Calculated properties

- YVO4 in I41/amd, +1% uniaxial strain along [001]: HSE06 calculated band-gap energy 4.41 eV; vs experimental value: unstrained YVO4 (zircon, I41/amd): band gap = 3.8 eV (single crystal, optical absorption and reflectance)
- Mg₂Zr₂Ga in I4/mmm: r2SCAN calculated band-gap energy 0.00 eV
- ZrMo₂SiC₄ in P3m1, +1% biaxial strain in the (10-10) plane: TPSS calculated band-gap energy 0.00 eV
- kesterite CuAgZnSnSe₄: r2SCAN calculated band-gap energy 0.00 eV; vs experimental value: CuAgZnSnSe4 (alloy, I-4): band gap = 1.12 eV (film)
- Zr₂CO in R3̄m, at 4 GPa: HSE06 calculated band-gap energy 0.00 eV
- Ti₄InGeC₂ in P6̄m2: HSE06 calculated band-gap energy 0.00 eV
- Cs₂ZnF₅ in P4/mmm, +1% biaxial strain in the (001) plane: LDA calculated band-gap energy 0.00 eV
- ordered In₀.₂₅Al₀.₇₅N in P3m1, at 8 GPa: TASK calculated band-gap energy 2.41 eV
- Pd₂NiSn in P4/mmm: HSE12s calculated band-gap energy 0.00 eV
- ordered Cs₃Au₂Br₀.₅Cl₀.₅ in I4/mmm: HSE06 calculated band-gap energy 2.02 eV
- NaScSe₂ in P3̄m1: DD-PBE0 calculated band-gap energy 2.10 eV
- ordered Rb₃AuI₀.₅Br₁.₅ in C2: PBEsol calculated band-gap energy 3.31 eV
- Au₄H₄Se₃S in Cm: HSE06+D3(BJ) calculated band-gap energy 2.39 eV
- ordered Ba₃Al₀.₅Ga₀.₅O₅ in I4̄2m: HSE06 calculated band-gap energy 0.00 eV
- Sr₂AgMg in Amm2, on the lattice of Sr2AgZn: BEEF-vdW calculated band-gap energy 0.00 eV
- CuPS₃ in P4₂/mnm, +3.6% uniaxial strain along [001], other dimensions held: PBEsol calculated band-gap energy 1.10 eV; vs experimental value: unstrained CuPS3 (P42/mnm): band gap = 2.2 eV (298 K, UV-vis diffuse reflectance)